According to r2SCAN+D3(BJ), C10H16N2S2 (space group P-1, no. 2) (under 1 GPa) has an average volume per atom of 9.0 Å³/atom.
According to EAM (force field), NiAgCo3 (space group Cm, no. 8) has an average volume per atom of 12.5 Å³/atom.
At the HSE level, Al2GeSe (space group I-42d, no. 122) (under 4 GPa) shows an average volume per atom of 22.4 Å³/atom.
At the HISS level, ScTe (space group P63/mmc, no. 194) (biaxially strained by -0.75% in the (10-10) plane) shows an average volume per atom of 24.8 Å³/atom. Experiment gives unstrained ScTe (P63/mmc) a volume of 24.71 Å³/atom (293 K, diffraction).
At the Stillinger-Weber (force field) level, Cd3Zn2Se3TeS (space group Cm, no. 8) shows an average volume per atom of 26.1 Å³/atom.
According to r²SCAN, Hg3Mn4S3Te4 (space group R3m, no. 160) has an average volume per atom of 29.2 Å³/atom.
At the GGA-PBEsol level, Ti3Co2Cu2 (space group I4/mmm) (at 3 GPa) shows an average volume per atom of 12.6 Å³/atom.
At the PET-OMAD-S (machine-learned potential) level, RbHgTlCl6 (space group P312, no. 149) shows an average volume per atom of 32.1 Å³/atom.